Crystal, Space group, Functional, Formation energy [eV/atom], experiment
W2Ru6B, "Fm-3m, cubic", r²SCAN, -0.1, -
V3InC2, P63/mmc, r²SCAN, -0.5, -
Dy3Ag4Sn4, "Immm, orthorhombic", r²SCAN, -0.5, -
Y2ScTe3, Immm, r2SCAN+rVV10, -1.4, -
KHg2SnBr8, "P-1, triclinic", r2SCAN+rVV10, -0.8, -
Ti5NbRh6, "Immm, orthorhombic", r²SCAN, -0.8, -
Ni2MnAl, "I4/mmm, tetragonal", r²SCAN, -0.5, "Ni2MnAl (alloy, Pm-3m): formation enthalpy = -128 kJ/mol (high-temperature direct reaction calorimetry)"
Mg4PtAg3, P4/mmm, r²SCAN, -0.4, -
rhombohedral Fe-I boracite (Fe3B7O13I), -, r2SCAN+U, -2.3, -
TlAc2OsO8, "P-1, triclinic", r²SCAN, -2.1, -
LiTl2VBr6, P-1, r2SCAN+U+rVV10, -1.2, -
PdGeTeO6, "P-31c, trigonal", r²SCAN, -1.1, -